- SrZnHf2N4 (Cmcm): HSE06 calculated bandgap energy 1.6 eV
- FrSeF6 (R-3m): HSE06 calculated bandgap energy 1.8 eV
- ScInSnBr6 (P312): HSE06 calculated bandgap energy 3.0 eV
- BaSr3Ir2 (C2/m): r²SCAN+rVV10 calculated bandgap energy 0.0 eV
- HgZn(AsO4)(OH) (Pnma): HSE06 calculated bandgap energy 3.3 eV
- ZrRhPdSn (F-43m): r2SCAN calculated bandgap energy 0.0 eV
- cubic double perovskite Sr2MnWO6 (Fm-3m): HSE06 calculated bandgap energy 2.8 eV
- layered double perovskite Cs4Bi2CdCl12: HSE06 calculated bandgap energy 3.9 eV; vs experiment: optical gap = 3.2 eV (powder, diffuse reflectance)
- RbCeTeS (R3m): HSE06 calculated bandgap energy 2.4 eV
- Y8NiZn2 (C2/m): r2SCAN calculated bandgap energy 0.0 eV
- C12H22CdCl2N4S2 (P-1): HSE06 calculated bandgap energy 5.0 eV
- Ca2Rh3IrP4 (P-4m2): HSE06 calculated bandgap energy 0.0 eV